DFT results

Compound & Symmetry & Functional & Formation energy [eV/atom] & measured \\
\hline
PaPtGa & Pnma & r²SCAN & -0.9 & - \\
tetragonal Mn$_2$Sb & - & r²SCAN+rVV10 & -0.2 & formation enthalpy = -7.8 kcal/mol (298 K) \\
RhOs$_4$Ta$_2$TiB$_2$ & P4/mbm & GGA-PBE & -0.5 & - \\
BeAl2O4 & P63mc & r²SCAN & -3.2 & BeAl2O4 (Pnma): formation enthalpy = -3.407 eV/atom (298 K, Kubaschewski's thermochemical tables) \\
RbBrCl$_2$ & P6$_2$22 & r²SCAN & -1.1 & RbBrCl2 (phase not stated): formation enthalpy = -116.2 kcal/mol (298 K) \\
Co$_2$KS$_3$ & Cmcm & r²SCAN & -0.7 & - \\
CdEu$_2$Li & I4/mmm & r²SCAN & -0.2 & - \\
Sn$_2$CoFe$_5$ & Amm2 & GGA-PBE & 0.1 & - \\
KMoOCl4 & P4 & r²SCAN+U+rVV10 & -1.6 & - \\
KCrN2F4 & I-4m2 & r²SCAN+U & -2.1 & - \\
Al$_4$Cu$_3$Ir & Im$\bar{3}$m & r²SCAN & -0.4 & - \\
CsKPb2F6 & P4/mmm & GGA-PBE & -2.5 & - \\